First-principles data

Tl5Cu4Sc10Se4S16 (P2/m); r2SCAN+rVV10; shear modulus: 30 GPa; modulus of elasticity in tension: 76 GPa
scheelite strontium tungstate (I41/a, No. 88); r2SCAN+rVV10; shear modulus: 37 GPa; modulus of elasticity in tension: 96 GPa
Zr2Si (I4/mcm); r2SCAN+rVV10; shear modulus: 98 GPa; modulus of elasticity in tension: 236 GPa
LuTa4Re3Os2 (R-3m, No. 166); r²SCAN; shear modulus: 144 GPa; modulus of elasticity in tension: 366 GPa
TlTiSbO6 (P312); r2SCAN+rVV10; shear modulus: 60 GPa; modulus of elasticity in tension: 160 GPa
BaSrTaNbO7 (Cm, No. 8); r²SCAN; shear modulus: 68 GPa; modulus of elasticity in tension: 173 GPa
Ta8Au3C4 (P-3m1, No. 164); r²SCAN; shear modulus: 104 GPa; modulus of elasticity in tension: 273 GPa
Sc2SnSe4 (Pnma, No. 62); r2SCAN+rVV10; shear modulus: 30 GPa; modulus of elasticity in tension: 75 GPa
Zr4Nb4Si8Sb4Se3S (P4mm, No. 99); r²SCAN; shear modulus: 91 GPa; modulus of elasticity in tension: 219 GPa
YAl2BO6 (P21/c, No. 14); r²SCAN; shear modulus: 104 GPa; modulus of elasticity in tension: 263 GPa
Ba3AgAu (Pnma, No. 62); r2SCAN+rVV10; shear modulus: 9 GPa; modulus of elasticity in tension: 24 GPa
SrCaSeS (R3m, No. 160); r2SCAN+rVV10; shear modulus: 36 GPa; modulus of elasticity in tension: 89 GPa
BaZrP2 (Pmmn); r²SCAN; shear modulus: 26 GPa; modulus of elasticity in tension: 67 GPa
CuZnScO3 (R3m, No. 160); r²SCAN; shear modulus: 46 GPa; modulus of elasticity in tension: 126 GPa
LiVMo2S6 (P63/mcm); r²SCAN; shear modulus: 36 GPa; modulus of elasticity in tension: 89 GPa
zircon (ZrSiO4); r²SCAN; shear modulus: 106 GPa; modulus of elasticity in tension: 276 GPa [measured: shear modulus = 98.5 GPa (zircon, 293 K, resonant ultrasound spectroscopy), Young's modulus = 210 GPa (zircon, ceramic, sintered, 5-15% porosity)]
B-type gadolinium pyrosilicate; r²SCAN; shear modulus: 52 GPa; modulus of elasticity in tension: 137 GPa
HgZn6Ga2S9Cl2 (Imm2, No. 44); r2SCAN+rVV10; shear modulus: 17 GPa; modulus of elasticity in tension: 44 GPa
Ta2BN (Cmcm, No. 63); r²SCAN; shear modulus: 197 GPa; modulus of elasticity in tension: 491 GPa
Zr2Co3Al (P63/mmc); r²SCAN; shear modulus: 52 GPa; modulus of elasticity in tension: 138 GPa
ZrVZn4 (P4/mmm, No. 123); r²SCAN; shear modulus: 50 GPa; modulus of elasticity in tension: 129 GPa
TlIn7Te8Se4 (P1, No. 1); r2SCAN+rVV10; shear modulus: 12 GPa; modulus of elasticity in tension: 31 GPa
Pr3AlN (Pm-3m, No. 221); r2SCAN+rVV10; shear modulus: 56 GPa; modulus of elasticity in tension: 136 GPa
Cu2NiAlS4 (I-4, No. 82); r²SCAN; shear modulus: 34 GPa; modulus of elasticity in tension: 91 GPa